WHfO₄ (space group Cmmm); PET-OMat-S (machine-learned potential) (remark: doubtful: it relaxed to a cell whose proportions differ from the given one's by over 8%); volume 12.6 Å³/atom
ordered HgS₀.₅Te₀.₅ (space group P3m1); PBEsol+D3; volume 28.9 Å³/atom
CSi₇ (space group Amm2), -0.5% strain applied along the [010] axis; Tersoff (force field); volume 17.1 Å³/atom
PtNiSi₂ (space group P4mm); GGA-PBE; volume 13.3 Å³/atom
K₂PbSnIBr₅ (space group Pmmm); MACE-MPA-0 (machine-learned potential); volume 43.1 Å³/atom
Fe2Co (space group Fmmm), -1.5% biaxial strain in the (010) plane; MEAM (force field); volume 11.3 Å³/atom
W2MoO9 (space group P4/mmm), at 2.5 GPa; PET-OMAD-S (machine-learned potential); volume 13.6 Å³/atom
Y₆ScInN₈ (space group P2/m); GGA-PBE; volume 14.1 Å³/atom
β-Cu₂P₂O₇ (space group C2/m); CHGNet 0.3.0 (machine-learned potential); volume 11.5 Å³/atom; vs lab value: volume 10.91 Å³/atom (diffraction)
Pb₂ZrTiO₆ (space group P4/mmm); GGA-PBE; volume 13.6 Å³/atom
CdPbSe2 (space group P-6m2); r²SCAN+rVV10; volume 34.6 Å³/atom
VN (space group P6₃/mmc), -2% biaxial strain parallel to (0001); DFT-LDA; volume 8.0 Å³/atom; vs lab value: unstrained VN (Fm-3m): volume 8.79 Å³/atom (diffraction)
In₂B (space group Pnnm); GGA-PBE; volume 19.7 Å³/atom
Y₂CaSe₄ (space group Fd3̄m); MACE-MPA-0 (machine-learned potential); volume 31.4 Å³/atom
BaYbPCl (space group R3m); MACE-MPA-0+D3(BJ) (machine-learned potential); volume 29.4 Å³/atom
InGa₂BN₄ (space group P3m1); GFN1-xTB (tight binding); volume 11.9 Å³/atom
Sr₂TaSnO₆ (space group C2/m); SevenNet-l3i5 (machine-learned potential); volume 14.4 Å³/atom
Ta₂NbCo₃Ge₃ (space group Ima2); GGA-PBE; volume 14.3 Å³/atom
rhombohedral BaTiO₃, -1.6% biaxial strain parallel to (0001); GGA-PBE; volume 13.1 Å³/atom; vs lab value: unstrained BaTiO3 (R3m): volume 12.85 Å³/atom (diffraction)
Zn2SnGeO6 (space group R3); GGA-PBE; volume 10.8 Å³/atom
Ag3Cu5O4 (space group C2); GGA-PBEsol; volume 14.4 Å³/atom
SiO₂ (space group Fddd), -0.5% strain applied along the [100] axis; SevenNet-l3i5 (machine-learned potential); volume 14.0 Å³/atom; vs lab value: unstrained SiO2 (P3221): volume 12.57 Å³/atom (diffraction)
Ag (space group C2/m), +1.2% biaxial strain parallel to (001); rVV10; volume 18.2 Å³/atom; vs lab value: unstrained Ag (Fm-3m): volume 17.05 Å³/atom (293 K, diffraction)
ordered SnS₀.₇₅Se₁.₂₅ (space group Cm); PBE+D3(BJ); volume 24.7 Å³/atom
paraelectric LiNbO₃ (space group R3̄c), +1% biaxial strain parallel to (0001); GGA-PBE; volume 11.0 Å³/atom; vs lab value: unstrained LiNbO3 (R-3c): volume 10.29 Å³/atom (diffraction)
ordered Ta₀.₅Nb₀.₅W (space group F4̄3m), under an applied pressure of 6 GPa; PET-OMAD-S (machine-learned potential); volume 16.1 Å³/atom
SrMn2Sb2 (space group P-3m1); PET-OMat-S (machine-learned potential) (remark: not the ground state; doubtful: it relaxed to a cell whose proportions differ from the given one's by over 8%); volume 28.9 Å³/atom
rock-salt InN (space group Fm-3m); GGA-PBEsol; volume 12.6 Å³/atom; vs lab value: InN (P63mc): volume 15.39 Å³/atom (diffraction)
Hf3ZrO8 (space group Cmmm), at 10 GPa; GGA-PBEsol; volume 10.3 Å³/atom
ordered GaP₀.₅Sb₀.₅ (space group P4̄m2); r²SCAN+rVV10; volume 24.0 Å³/atom
Hg4S2SeTe (space group P3m1), P3m1 order with 30% unlike pairs; PET-OMat-S+D3(BJ) (machine-learned potential); volume 29.0 Å³/atom
Li₈HfO₆ (space group R3̄), +1.5% biaxial strain parallel to (0001); GGA-PBEsol; volume 8.9 Å³/atom